Simulation summary

- monoclinic Al₄Ni₃ (C2/m, no. 12), under uniaxial strain of -1.6% in the [100] direction: DFT (PBEsol) density of states within about 0.2 eV of the Fermi level 0.484 states/eV per atom, energy relative to the unstrained cell 0.310 meV/atom, uniaxial stress, positive in tension -0.597 GPa
- monoclinic Ge₃Ni₄Pt (Pm, no. 6): DFT-LDA density of states within about 0.2 eV of the Fermi level 0.495 states/eV per atom
- ε-FeHO₂: DFT-LDA density of states within about 0.2 eV of the Fermi level 1.064 states/eV per atom, spin polarisation near the Fermi level -52.41 %, largest spin moment on one atom 2.897 μB [lab value: FeHO2 (Pnma): ordered moment 3.8 μB (powder, for Fe, quoted from Bocquet and Kennedy)]
- rock-salt HfN (Fm-3m): RPBE density of states within about 0.2 eV of the Fermi level 0.320 states/eV per atom, mean Fermi velocity 10.40 10⁵ m/s
- hexagonal BiBrW (P6̄m2, no. 187): rev-vdW-DF2 density of states within about 0.2 eV of the Fermi level 0.852 states/eV per atom
- dhcp aluminum (P6₃/mmc, no. 194): PBEsol+D3(BJ) density of states within about 0.2 eV of the Fermi level 0.392 states/eV per atom, mean Fermi velocity 12.79 10⁵ m/s, shear modulus (Hill average) 36.34 GPa, Young's modulus (Hill average) 96.15 GPa, elastic constant C11 148.5 GPa, elastic constant C12 67.16 GPa [lab value: Al (Fm-3m): shear modulus 25 GPa, Young's modulus 69 GPa (293 K)]
- L12 yttrium trialuminide: LDA (VWN) density of states within about 0.2 eV of the Fermi level 0.323 states/eV per atom, mean Fermi velocity 7.585 10⁵ m/s
- perovskite-type CMn₄ (Pm3̄m, no. 221), ε_biax = -3% in the (111) plane: TPSS (remark: doubtful) density of states within about 0.2 eV of the Fermi level 0.733 states/eV per atom, spin polarisation near the Fermi level 40.38 %, largest spin moment on one atom 3.365 μB
- cubic CdCuMg₂ (Fm3̄m, no. 225), in the unit cell of Mg₂AuCd: DFT (PBE) density of states within about 0.2 eV of the Fermi level 0.298 states/eV per atom, mean Fermi velocity 12.00 10⁵ m/s
- Cl₂ORu, atomically thin sheet, isotropic in-plane strain of +2%: DFT (PBE) density of states within about 0.2 eV of the Fermi level 0.287 states/eV per atom, energy relative to the unstrained cell 11.86 meV/atom, mean in-plane stress, positive in tension 2.903 N/m
- monoclinic SSeTi (P2/m, no. 10), in the unit cell of HfSSe: PBE+D3(BJ) (remark: doubtful) density of states within about 0.2 eV of the Fermi level 0.175 states/eV per atom
- Co3ZnC (Pm-3m): DFT (PBE) density of states within about 0.2 eV of the Fermi level 0.767 states/eV per atom, spin polarisation near the Fermi level -60.16 %, largest spin moment on one atom 0.400 μB